Simulation summary

crystal	space group	system	theory	remark	result	lab value
RbSn$_{2}$BrF$_{4}$	Fmm2	-	r2SCAN+rVV10	-	net magnetic moment μ 0.00 μB per atom	-
Cs2CaF4	I4/mmm	-	r2SCAN	-	cell volume per atom 21.4 Å3/atom	-
GeSe$_{2}$	Pna2$_{1}$	-	r2SCAN+D4 with independent particles and r2SCAN+D4's gap, where absorption reaches 1 per μm	by direct transitions alone, 0.33 eV above the indirect gap	optical absorption edge taken at α = 1 μm⁻¹ 2.11 eV	-
inverse spinel Zn$_{2}$SnO$_{4}$	Imma	start: HSE06	GW (G0W0@HSE06)	-	calculated E$_{g}$ 3.69 eV	-
RbI3	C2/m	-	rev-vdW-DF2	-	net magnetic moment μ 0.00 μB per atom	-
KAs$_{4}$O$_{6}$(N$_{3}$)	P6/mmm	-	r2SCAN+rVV10	-	formation enthalpy -1.02 eV/atom	-
Co$_{3}$Ge$_{7}$	Im$\bar{3}$m	-	a learned potential, quasi-harmonic to first order, on a structure that the potential relaxed and DFT didn't	-	coefficient of linear thermal expansion parallel to c at 300 K (machine learning force field) 13.6 10⁻⁶/K	-
KCuZnTe$_{2}$	Cm	-	r2SCAN+rVV10	-	mass density 5.28 g cm⁻³; atomization energy per atom 2.97 eV/atom	KCuZnTe2 (tetragonal, I4/mmm): density 5.172 g/cm³ (X-ray density)
Sc2HfO	P63/mmc	-	r2SCAN	-	r2SCAN resistivity of a square wire of width 8 nm at 300 K 50.9 μΩ·cm	-
K$_{2}$Hg$_{5}$Se$_{6}$	P$\bar{4}$m2	-	r2SCAN	-	mass density 6.10 g cm⁻³; E$_{hull}$ (compound itself excluded from the hull) 118 meV per atom; atomization energy per atom 1.93 eV/atom; electronic DOS g(E$_{F}$) 0.01 per eV per atom	-
TiVH$_{4}$	P4/mmm	-	r2SCAN	-	formation enthalpy -0.41 eV/atom	-
WSb$_{2}$O$_{6}$	Pc	gap: HSE06, wavelength: 1310, thickness: 500	an independent-particle absorption spectrum (r2SCAN, shifted to HSE06's gap)	-	Abbe number V$_{d}$ 14.1	-
Cu3Ga4Ge	I4/mcm	-	r2SCAN	-	cell volume per atom 15.2 Å3/atom	-
Sr$_{2}$SnSeS$_{3}$	Ama2	-	DD-RSH-CAM with spin-orbit coupling	-	calculated E$_{g}$ 4.08 eV	-
KNbSe2	P63/mmc	-	r2SCAN	-	cell volume per atom 22.9 Å3/atom	volume 22.34 Å³/atom (diffraction)
Rh$_{2}$InAl	Fm$\bar{3}$m	-	r2SCAN	-	formation enthalpy -0.75 eV/atom	-
KB$_{2}$PO$_{6}$	Cc	gap: HSE06, wavelength: 250, thickness: 500	r2SCAN+rVV10	-	calculated Kane energy E$_{P}$ of the lowest direct interband transition 0.11 eV	-
MgAlSbTe	R3m	-	r2SCAN+rVV10	-	formation enthalpy -0.58 eV/atom	-
Cs$_{4}$PtH$_{4}$	I4/mmm	-	r2SCAN+rVV10	-	cell volume per atom 27.7 Å3/atom	-
BaAgGe	P$\bar{6}$m2	-	r2SCAN	-	net magnetic moment μ 0.00 μB per atom	-
Ba$_{3}$Al$_{4}$Si	P6$_{3}$mc	-	LDA	-	R(58.4 nm) from TDDFT 2.8 %; R(30.4 nm) from TDDFT 0.32 %; 1/α at 58.4 nm (TDDFT) 15.8 nm; 1/α at 30.4 nm (TDDFT) 84.6 nm	-
TaMo	Pm-3m	-	r2SCAN	-	formation enthalpy -0.20 eV/atom	-
Pb₂Os(CN)₆	P-3	-	r2SCAN+rVV10	-	cell volume per atom 16.6 Å3/atom	-
β-Ga$_{2}$Se$_{3}$	Cc	element: Se	r2SCAN, initial state alone	-	site-averaged Se 3d5/2 BE (initial-state approximation) 53.14 eV; initial-state ΔE$_{B}$ of Se 3d5/2 (max − min over sites) 0.83 eV	-
LuScNi3B6	Amm2	-	r2SCAN	-	net magnetic moment μ 0.00 μB per atom	-
CaGeP$_{2}$S$_{6}$	P2$_{1}$	-	HSE06	-	calculated E$_{g}$ 3.15 eV	-
Pb4As3	R-3m	-	r2SCAN+rVV10	-	cell volume per atom 28.1 Å3/atom	-
LaThB$_{2}$N$_{2}$	Amm2	-	r2SCAN	-	phonon-limited resistivity at 300 K along the most conductive direction (r2SCAN) 8.20 μΩ·cm; ratio of the largest to the smallest principal resistivity calculated with r2SCAN 13.17; Ziman resistivity ρ$_{e}$-ph at T = 77 K (r²SCAN) 0.95 μΩ·cm; phonon-limited temperature coefficient of resistivity α (300 K) 0.48 % per K; Drude mean free time of electrons at 300 K from the r2SCAN functional 16.3 fs; plasma energy ħω_p (r2SCAN) 4.66 eV	-
K$_{3}$AlAs$_{2}$O$_{6}$	P$\bar{3}$m1	-	r2SCAN	-	cell volume per atom 14.9 Å3/atom	-
KMgN	P4/nmm	-	HSE06	-	cell volume per atom 16.1 Å3/atom	-
BiSF	Pmn2$_{1}$	-	vdW-DF-cx	-	formation enthalpy -1.34 eV/atom	-
NaGeBr$_{3}$	R3c	-	r2SCAN+rVV10	-	calculated E$_{g}$ 2.71 eV	-